Calculated properties

Measurements on KBe2BO3F2 (R32) find an optical gap of 8.43 eV (UV absorption edge).
Q: What does r²SCAN give for KBe$_{2}$BO$_{3}$F$_{2}$ [P321, #150]?
A: The calculated E$_{g}$ is 6.68 eV.

Q: What does r²SCAN give for Sn$_{3}$Pt$_{2}$La$_{3}$ [P$\bar{6}$2m, #189]?
A: The heat of formation is -1.02 eV/atom.